Calculated properties

Q: What does PET-OMat-S+D3(BJ) (machine-learned potential) give for Cu4SiCS6 [C2]?
A: The Voigt–Reuss–Hill shear modulus is 20.25 GPa, the polycrystalline Young's modulus (Hill) is 54.75 GPa, the ν (Hill average) is 0.352, the longitudinal sound speed in the polycrystalline material is 4.765 km/s, the transverse sound velocity vt of the polycrystalline aggregate is 2.280 km/s and the θD from the mean sound velocity is 295.2 K.

Q: What does HSE06+D3(BJ) give for PbZn5S6 [P3m1, No. 156] (constrained to the HgZn5S6 lattice)?
A: The computed electronic band gap is 1.58 eV.

Q: What does r²SCAN give for NaTaS3 [C2/m, No. 12] (under an applied pressure of 2 GPa)?
A: The crystal density is 4.670 g/cm³, the average nearest-neighbor distance ⟨dNN⟩ is 2.499 Å and the smallest separation between any tantalum atom and another atom is 2.434 Å.

Task: estimate the MACE-MPA-0 (machine-learned potential) result for LiAgB2Si2 [P-3m1, No. 164] (under an applied pressure of 6 GPa).
Answer: atomic volume 12.3 Å^3/atom

Task: estimate the SevenNet-0 (machine-learned potential) result for hexagonal Y2O3 [P-3m1, No. 164].
Answer: atomic volume 13.9 Å^3/atom
In the lab, Y2O3 (Ia-3) shows a volume of 14.91 Å³/atom (diffraction).

Q: What does PW91 give for SnSi6C3 [Cm, No. 8]?
A: The near-Fermi-level density of states (DOS, window half-width ≈ 0.2 eV) is 0.210 states/eV per atom.

Q: What does TPSS give for rock salt HfN?
A: The incompressibility is 280 GPa.
When it is measured, the bulk modulus is 260 GPa.

Q: What does EAM (force field) give for Fe2Co5 [I4/mmm]?
A: The incompressibility is 157 GPa.

Task: estimate the PBEsol result for Cs2S3 [Cmc21] (+2% biaxial strain in the (010) plane, other dimensions held).
Answer: strain energy 1.295 meV atom⁻¹ and average in-plane stress (tensile positive) 0.499 GPa

Q: What does revPBE give for MnWSi2 [Amm2, No. 38] (remark: doubtful: it includes the strain energy of another functional's geometry)?
A: The E_form is -0.04 eV/atom.

Task: estimate the PBEsol result for a sheet of InS.
Answer: ionization energy 6.40 eV

Q: What does PBEsol give for Chevrel-phase NdMo6S8?
A: The net magnetic moment μ is 0.22 Bohr magnetons per atom.

Q: What does PBEsol give for Ruddlesden-Popper Sr2SnO4 [I4/mmm, No. 139] (ε_biax = +1.6% in the (110) plane)?
A: The strain energy is 4.942 meV atom⁻¹ and the average in-plane stress (tensile positive) is 3.441 GPa.

Task: estimate the LDA result for VBO3 [R-3c] (on the lattice of CrBO3).
Answer: net magnetic moment μ 0.40 Bohr magnetons per atom
In the lab, unstrained VBO3 (R-3c) shows a net moment of 0.362 μB/atom (from static magnetisation).

Q: What does rev-vdW-DF2 give for InGaTe2 [P4/ncc]?
A: The crystal density is 6.085 g/cm³, the average nearest-neighbor distance ⟨dNN⟩ is 2.861 Å, the cell parameter a is 8.405 Å, the lattice parameter c is 6.794 Å and the smallest separation between any gallium atom and another atom is 2.682 Å.

Task: estimate the MACE-MPA-0 (machine-learned potential) result for WMoN2 [P-3m1, No. 164].
Answer: atomic volume 10.0 Å^3/atom

Task: estimate the PBE result for Mg2TiSiO6 [R3, No. 146] (-2% uniaxial deformation along [1-100]).
Answer: lattice parameter c 13.76 Å, crystal density 3.793 g/cm³, average nearest-neighbor distance ⟨dNN⟩ 1.862 Å, min. Mg–1NN distance 2.024 Å, maximum distance from Mg to its first-shell neighbors 2.208 Å and strain averaged over the two transverse directions 0.572 %

Task: estimate the PET-OMat-S (machine-learned potential) result for Au2ZnSnSe4 [I-42m, No. 121] (remark: without LO-TO splitting).
Answer: highest-frequency Γ mode without LO–TO splitting 193 cm⁻¹

Task: estimate the PBEsol result for Ta3VO10 [Pm, No. 6] (ε_biax = -0.8% in the (001) plane).
Answer: computed electronic band gap 1.40 eV

Q: What does PET-MAD-S 1.6+D3(BJ) (machine-learned potential) give for InGaAlN3 [P3m1] (+0.75% biaxial strain in the (0001) plane)?
A: The strain energy is 1.627 meV atom⁻¹ and the average in-plane stress (tensile positive) is 2.756 GPa.

Task: estimate the rSCAN result for CdCoF4 [Cmmm] (no spin) (remark: doubtful: it includes the strain energy of another functional's geometry).
Answer: relative energy (reference: run with ferromagnetic initial moments) 1815 meV per Co atom

Task: estimate the revPBE+D3(BJ) result for a two-dimensional structure of SnS2.
Answer: electron effective mass 0.36 m0

Q: What does r2SCAN+D4 give for Al2Ga2P3As [Pm, No. 6] (+0.8% uniaxial deformation along [100])?
A: The harmonic mean of the directional hole effective masses is 0.325 m0.

Q: What does PET-OMAD-S+D3(BJ) (machine-learned potential) give for cubic Ag2O [Pn-3m]?
A: The C11 is 88.74 GPa, the C12 is 98.06 GPa and the C44 is -5.74 GPa.